Computed values

Crystal; Space group; System; measured; Theory; Remark; Result
Zn₄CdSnO₆; R3; -; -; HSE06@PBE; -; calculated E_g 2.50 eV
magnesium oxide; P4₂/mnm; -; "MgO (Fm-3m): Young's modulus 332 GPa (298 K, Irtran 5), Poisson's ratio 0.175; MgO (periclase (rocksalt), Fm-3m): shear modulus 130.2 GPa (298 K, adiabatic)"; SevenNet-0 (machine-learned potential); -; "arithmetic mean of the Voigt and Reuss shear moduli 36.02 GPa; isotropic Young's modulus in the Voigt–Reuss–Hill (VRH) scheme 96.70 GPa; energy relative to wurtzite 22.29 meV per atom; ν_H 0.342"
Ni₂LuB₂Ge; I4/mmm; -; -; MACE-MPA-0 (machine-learned potential); doubtful: it relaxed to a cell whose proportions differ from the given one's by over 8%; volume per atom 13.2 A^3/atom
Ruddlesden-Popper Ba2SnO4; I4/mmm; +3% biaxial strain in the (001) plane; -; PET-OMat-S (machine-learned potential); -; lowest optical-branch frequency at the BZ center (negative for an imaginary mode) 29.32 1/cm
CsCl-type YMg; -; -; volume 27.37 Å³/atom (diffraction); DFT-PBEsol; -; volume per atom 26.6 A^3/atom
Si₂GeO₆; C2; (010)-plane biaxial strain: -0.8%; -; DFT-PBE; without LO-TO splitting; highest Γ-point phonon frequency 1082 1/cm
HgMgO₂; P3m1; -; -; PET-OMat-S (machine-learned potential); -; lowest optical-branch frequency at the BZ center (negative for an imaginary mode) 58.73 1/cm
titanium; R3̄m; -; Ti (P63/mmc): volume 17.64 Å³/atom (diffraction); DFT-PBEsol; -; volume per atom 16.7 A^3/atom